First-principles data

Crystal, Symmetry, Case, observed, Method, Result
monoclinic C₁₂H₁₆CdN₂S₈, C2/m, under biaxial strain of -1.6% in the (010) plane, -, r2SCAN+D3(BJ), E_strain 0.682 meV atom⁻¹; average in-plane stress (tensile positive) -0.462 GPa
cubic carbon, Ia3̄, -, "C (Fd-3m): volume = 5.67 Å³/atom (313 K, diffraction)", GFN1-xTB (tight binding), atomic volume 5.4 A^3/atom
triclinic Na₃BrI₂, P1, "Cm ordering, 56% unlike pairs", -, r2SCAN, calculated electronic band gap 4.28 eV
tetragonal FePt₁₂In₃, P4/mmm, -, -, MACE-MPA-0 (machine-learned potential), bulk modulus B 198 GPa
SnPb3SSe3, I4mm, -, -, BLYP, electron effective mass 0.76 mₑ
L12 Pd3Sn, Pm-3m, +3% biaxial strain in the (111) plane, -, PBEsol, reflectivity at 589 nm 69.00 %; refractive index at a wavelength of 589 nm 3.026; k at 589 nm 4.779; k at 193 nm 1.789
CO2, P42/mnm, at 4 GPa, "CO2 (Pa-3) at ambient pressure: volume = 14.82 Å³/atom (150 K, diffraction)", r2SCAN+rVV10, atomic volume 11.0 A^3/atom
CuBS2, P21, +0.75% uniaxial strain along [001], "CuBS2 (I-42d): optical gap = 3.61 eV (at an unstated temperature, by diffuse reflectance, on a powder)", HSE06, calculated minimum direct energy gap 2.269 eV; E_strain 0.402 meV atom⁻¹; stress along the uniaxial loading direction (positive for tension) 1.142 GPa
tetragonal Fe₄IrAl₅, P4/mmm, under biaxial strain of +0.8% in the (001) plane, -, PET-OMat-S (machine-learned potential), E_strain 1.067 meV atom⁻¹; average in-plane stress (tensile positive) 1.719 GPa
Ac2O3, P-3m1, -3% biaxial strain in the (0001) plane, -, HSE06+BSE, binding energy of the first direct exciton 0.491 eV; n at 589 nm including e–h interaction 2.183
CoNiAs, Pnma, -, -, PBEsol, D(E) averaged from about 0.4 eV below to about 0.4 eV above EF 0.619 states/eV per atom; energy relative to the P6̄2m phase -57.05 meV atom⁻¹
tetragonal SrTaO₃, I4/mcm, -, -, HSE06, atomic volume 13.0 A^3/atom
monoclinic MnReB₈, P2/m, using the MnFeB₈ cell parameters, -, SCAN, D(E) averaged from about 0.2 eV below to about 0.2 eV above EF 0.170 states/eV per atom; spin polarization P close to the Fermi level -21.96 %; max. atomic spin moment ms 0.612 μ_B
WFe3Ni4, I4/mmm, -, -, EAM (force field), atomic volume 11.6 A^3/atom
tetragonal MgCu₂TiSe₄, I4̄, -, -, PBEsol+DMFT, maximum dynamically screened moment of a d shell in the paramagnetic state 0.000 μ_B; max. instantaneous d moment 1.492 μ_B
tetragonal Nb₅Mo₃, P4/mmm, at p = 20 GPa, -, r2SCAN, atomic volume 15.7 A^3/atom